Simulation summary

DD-PBE0 predicts that SrZnAs in #12 (lattice parameters set to SrZnP values) has a theoretical bandgap of 0.80 eV.

r2SCAN+SOC gives Y8Si5C in #82 (biaxially strained by +2.4% in the (001) plane) a theoretical bandgap of 0.00 eV.

HSE06+D3(BJ) predicts that skippenite (Bi2Se2Te) in R-3m has a theoretical bandgap of 1.06 eV. As measured, Bi2Se2Te (alloy, R-3m) has a band gap of 0.25 eV (ARPES at 10-80 K).

vdW-DF3-opt2 gives Co2NiGa3 in #123 a theoretical bandgap of 0.00 eV.

ωB97X predicts that AgSnBr3 in #1 has a theoretical bandgap of 7.43 eV.

hybrid DFT (HSE06) predicts that Ba2MgCu in #160 (lattice parameters set to Ba2MgPd values) has a theoretical bandgap of 0.00 eV.

DFT (r2SCAN) gives CuIn3Sb2Te2 in #115 (uniaxially strained by -3% along [100], zero transverse strain) (remark: doubtful: the gap is so narrow that the bands may be crossed or inverted) a theoretical bandgap of 0.09 eV.

hybrid DFT (HSE06) gives Mg4Mn4Si3Ge in #107 (under uniaxial strain of +0.5% in the [110] direction) (remark: not the ground state) a theoretical bandgap of 0.00 eV.

DFT (LDA) gives BaMg2O3 in #71 (-2.25% biaxial strain in (010), no Poisson relaxation) a theoretical bandgap of 3.06 eV.

hybrid DFT (HSE06) predicts that WMo5 in #65 has a theoretical bandgap of 0.00 eV.

B1WC gives Cs3TeO4H in P-43m a theoretical bandgap of 1.88 eV.

r2SCAN+D3(BJ)-ATM gives ZrNb2Si2C5 in P3m1 a theoretical bandgap of 0.00 eV.

DD-r2SCANH predicts that SiAsS in #2 has a theoretical bandgap of 2.31 eV.

DFT (r2SCAN) gives Cu2SnGaP4 in #82 (lattice parameters set to Cu2SnSiP4 values) a theoretical bandgap of 0.00 eV.

hybrid DFT (HSE06) gives InGa2N3 in #156 a theoretical bandgap of 1.67 eV.

DD-RSH-CAM predicts that Ir4Sb3AsSe4 in #146 has a theoretical bandgap of 1.53 eV.